Simulation summary

Within MACE-MPA-0 (machine-learned potential), NiCuAl2 [P2/m] is found to have a volume of 13.0 Å³ per atom.
h-BN [P63/mmc] (-1.6% axial strain in the [11-20] direction) was studied in rev-vdW-DF2, where its volume equals 8.8 Å³ per atom. Measurements on unstrained BN (P63/mmc) find a volume of 9.04 Å³/atom (diffraction).
rhombohedral Ti2CN [R-3m] (under biaxial strain of +2% in the (0001) plane) was studied in GFN1-xTB (tight binding), where its volume equals 9.7 Å³ per atom.
Ga5AlP6 [Pm] (+3% biaxial strain in the (001) plane) was studied in GFN1-xTB (tight binding), where its volume equals 23.3 Å³ per atom.
Within MACE-MPA-0 (machine-learned potential), cubic Hg2Nb2O7 [Fd-3m] (under biaxial strain of -0.5% in the (001) plane) is found to have a volume of 13.7 Å³ per atom.
Within GGA-PBE, orthorhombic InAlPAs [Pmm2] (external pressure of 0.5 GPa) is found to have a volume of 24.6 Å³ per atom.
Within SevenNet-l3i5 (machine-learned potential), orthorhombic Na2NiO2 [Cmc21] is found to have a volume of 12.0 Å³ per atom. Experiment gives it a volume of 11.84 Å³/atom (diffraction).
trigonal K3CuCr2O8 [P-3m1] was studied in PET-OMat-S+D3(BJ) (machine-learned potential), where its volume equals 14.6 Å³ per atom.